alpha-Sn (Fd-3m), -0.8% uniaxial strain along [110] / GFN1-xTB (tight binding) / volume 34.3 Å³ per atom [measured: unstrained Sn (Fd-3m): volume = 34.19 Å³/atom (diffraction)]
HfV2N3 (P-3m1, no. 164) / DFT (r2SCAN) / formation energy -1.33 eV per atom
anatase TiO2 / hybrid DFT (HSE06) / calculated smallest direct gap 3.993 eV [measured: smallest direct gap = 3.5 eV (anatase)]
KF (Fm-3m) / PET-OMAD-S (machine-learned potential) (remark: without LO-TO splitting) / highest zone-center phonon frequency 175 cm⁻¹ [measured: highest zone-centre phonon = 185.8 cm⁻¹]